DFT results

## Nb<sub>2</sub>Sn<sub>3</sub>Ni<sub>3</sub>Li<sub>4</sub>O<sub>16</sub> (space group Cm, monoclinic)
r2SCAN+U results
bulk modulus: 135 GPa

## Ruddlesden-Popper Mn<sub>2</sub>NdSr<sub>2</sub>O<sub>7</sub>
r2SCAN results
bulk modulus: 159 GPa

## In<sub>3</sub>AgSb<sub>2</sub>Te<sub>2</sub> (space group P-4m2, tetragonal)
r2SCAN+rVV10 results
bulk modulus: 45 GPa

## Ni<sub>2</sub>K<sub>2</sub>TeO<sub>6</sub> (space group C2/m, monoclinic)
r2SCAN+U results
bulk modulus: 92 GPa

## HgAgBr<sub>3</sub> (space group P2<sub>1</sub>/m, monoclinic)
r2SCAN+D4 results
bulk modulus: 16 GPa

## OsSr<sub>2</sub>H<sub>6</sub> (space group Fm-3m, cubic)
r2SCAN results
bulk modulus: 54 GPa

## Cr<sub>4</sub>GaAgS<sub>8</sub> (space group F-43m, cubic)
r2SCAN results
bulk modulus: 91 GPa

## Zn<sub>4</sub>Pd<sub>13</sub>La<sub>6</sub> (space group Im-3m, cubic)
r2SCAN results
bulk modulus: 106 GPa

## perovskite potassium magnesium fluoride (space group Pm-3m, cubic)
r2SCAN+rVV10 results
bulk modulus: 81 GPa
experiment: bulk modulus = 75.6 GPa (cubic perovskite, 298 K, adiabatic, from single-crystal elastic constants, ultrasonic pulse)

## AlFe<sub>2</sub>Ge (space group Fm-3m, cubic)
r2SCAN results
bulk modulus: 121 GPa

## CuGa2(SeO3)4 (space group P21/c)
r2SCAN+U+rVV10 results
bulk modulus: 31 GPa

## SnAu<sub>2</sub>Ag<sub>3</sub> (space group Fddd, orthorhombic)
r2SCAN results
bulk modulus: 108 GPa

## AlSc<sub>3</sub>Si<sub>2</sub> (space group Cmcm, orthorhombic)
r2SCAN results
bulk modulus: 95 GPa

## AgPrAsP (space group Pnma, orthorhombic)
r2SCAN+rVV10 results
bulk modulus: 88 GPa

## Ba24Sr7GeO32 (space group R3m)
r2SCAN results
bulk modulus: 71 GPa

## rock-salt barium selenide (space group Fm-3m, cubic)
r2SCAN+rVV10 results
bulk modulus: 41 GPa
experiment: bulk modulus = 43.4 GPa

## CsCuHfTe3 (space group P21/m)
r2SCAN+rVV10 results
bulk modulus: 28 GPa

## Co<sub>2</sub>LiS<sub>4</sub> (space group Fd-3m, cubic)
r2SCAN results
bulk modulus: 86 GPa

## Hf6Fe16Si7 (space group Fm-3m)
r2SCAN results
bulk modulus: 160 GPa

## Nb2O2F3 (space group C2/c)
r2SCAN results
bulk modulus: 106 GPa

## GaTcTi (space group I4mm, tetragonal)
r2SCAN results
bulk modulus: 186 GPa

## Cu<sub>5</sub>(NH<sub>3</sub>)<sub>4</sub>(CN)<sub>6</sub> (space group P2<sub>1</sub>/c, monoclinic)
r2SCAN+rVV10 results
bulk modulus: 32 GPa

## W<sub>18</sub>Se<sub>35</sub>S (space group P3m1, trigonal)
r2SCAN+rVV10 results
bulk modulus: 52 GPa

## ZrGeTe<sub>4</sub> (space group Cmc2<sub>1</sub>, orthorhombic)
r2SCAN+rVV10 results
bulk modulus: 28 GPa

## Sr2MnTeO6 (space group P21/c)
r2SCAN results
bulk modulus: 136 GPa

## ordered AuIn<sub>0.5</sub>Ga<sub>0.5</sub> (space group P2<sub>1</sub>/m, monoclinic)
r2SCAN+rVV10 results
bulk modulus: 99 GPa

## WMg<sub>3</sub>O<sub>6</sub> (space group R3, rhombohedral)
r2SCAN results
bulk modulus: 156 GPa

## B20 RuGe (space group P213)
r2SCAN results
bulk modulus: 187 GPa

## DyIrSi (space group Pnma)
r2SCAN results
bulk modulus: 155 GPa

## CuRh<sub>3</sub>Sc<sub>4</sub> (space group Im-3m, cubic)
r2SCAN results
bulk modulus: 135 GPa

## TaZr<sub>2</sub>B<sub>6</sub> (space group P6/mmm, hexagonal)
r2SCAN results
bulk modulus: 266 GPa

## rock-salt indium monoselenide (space group Fm-3m, cubic)
r2SCAN+rVV10 results
bulk modulus: 61 GPa
experiment: bulk modulus = 51.2 GPa (rock-salt, high-pressure phase, extrapolated to zero pressure, powder XRD)